Simulation summary

PbSO3, ultrathin sheet by HSEsol -> CBM depth below vacuum 1.64 eV
NbWN2I2 [Cm] by DFT-LDA -> lowest optical-branch frequency at the BZ center (negative for an imaginary mode) 74.49 cm^-1
Lu [P63/mmc] by GGA-PBE -> cell volume per atom 29.2 Å3/atom [lab value: volume 29.69 Å³/atom (diffraction)]
MnBr2, ultrathin sheet by GGA-PBE -> VBM depth below vacuum 6.02 eV
monoclinic Hf2ZrSnO8 [Cm] by GGA-PBE -> m_e* 0.69 m₀
rhombohedral Ga2Al5 [R-3m] by GGA-PBE -> unit-cell edge length a 2.873 Å, lattice parameter c 50.02 Å
trigonal Ge3Sc6Sb6AsTe20 [P31m] by rev-vdW-DF2 -> calculated largest E_g near the Fermi energy 0.302 eV, calculated energy gap between occupied and unoccupied states 0.000 eV
tetragonal Hf2ZrCN2 [I4/mmm], titanium substitutional on zirconium, on 1 of 5 sublattice sites by r²SCAN+SOC -> near-Fermi-level density of states (DOS, window half-width ≈ 0.4 eV) 0.223 states/eV per atom
monoclinic ScNbSe4 [P2/m], ultrathin sheet, 2 layers thick by rev-vdW-DF2 -> cleavage energy 0.42 J m-2
orthorhombic FeCo2NiB2 (110) surface [Fmm2], 3.6 Å slab by BLYP -> net spin moment 0.83 Bohr magnetons per atom
tetragonal Lu2NbVO8 [I-4] by HSE -> calculated largest E_g near the Fermi energy 4.327 eV, calculated energy gap between occupied and unoccupied states 4.327 eV
orthorhombic ordered Sb2S1.5Se1.5 [Pmc21], ultrathin sheet, 2 layers thick by PBE0@PBE (remark: doubtful) -> VBM depth below vacuum 5.69 eV
HfZrO4 [P21] by GGA-PBEsol -> unit-cell edge length a 5.026 Å, length of lattice vector b 5.047 Å, lattice parameter c 5.232 Å, calculated density 8.352 g cm⁻³, average nearest-neighbour interatomic distance 2.061 Å, lattice angle β of the conventional cell 90.00 °
trigonal CdZn5S3Se3 [P3m1], gallium substitutional on zinc (site 5 of 5), with 5% gallium by GGA-PBEsol (remark: doubtful: the moment doesn't fit the electron count, so bands are partly filled on this k-mesh) -> total magnetic moment per cell 0.556 μB, highest spin magnetic moment among all atomic sites 0.122 μB
C54 TiSi2 [Fddd], molybdenum substitutional on titanium, on 1 of 12 sublattice sites by GGA-PBEsol -> unit-cell edge length a 4.750 Å, length of lattice vector b 8.165 Å, lattice parameter c 8.490 Å, doped-site bond distance d_avg, averaged over the 10 nearest neighbours 2.658 Å, lattice volume change on a per-atom basis -0.474 %
orthorhombic Cd2SnO4 [Pbam] by GGA-PBEsol -> heat of formation -1.41 eV/atom
SnSSe [P3m1], neutral Se vacancy (site 1 of 4), 36-atom cell by HSE06@PBE -> calculated largest E_g near the Fermi energy 0.905 eV, calculated energy gap between occupied and unoccupied states 0.905 eV [lab value: SnSSe (alloy, P-3m1): band gap 1.59 eV (nanostructure, diffuse reflectance)]
rhombohedral GeCrTe3 [R-3], ultrathin sheet, 1 ML by rev-vdW-DF2 -> CBM depth below vacuum 4.83 eV
tetragonal ordered CdSe0.5S0.5 [P-4m2] by r²SCAN -> mixing energy relative to CdSe and CdS in the F-43m structure 5.624 meV/atom
face-centered cubic Ag by r²SCAN -> unit-cell edge length a 4.107 Å [lab value: a = 4.08 Å]
trigonal ordered GaSe0.75S0.25 [P3m1], neutral gallium antisite on the sulfur site, simulation box of 32 atoms by PBE+D3(BJ) -> average outward movement of the atoms coordinating the defect site 0.049 Å, greatest distance moved by any host atom 0.121 Å
orthorhombic VCrO2Cl2 [Pmm2], ultrathin sheet, 1 ML by LDA+U (remark: doubtful) -> CBM depth below vacuum 5.50 eV
hexagonal close-packed Ir (10-10) surface, 11.9 Å slab by GGA-PBE -> work function φ 5.48 eV [lab value: Ir (Fm-3m): work function 5.67 eV (one particular crystal face)]
triclinic Cu2Al5 [P-1], gallium substitutional on aluminum (next to 8 Al and 4 Cu), on 1 of 25 sublattice sites by DFT-LDA -> near-Fermi-level density of states (DOS, window half-width ≈ 0.4 eV) 0.321 states/eV per atom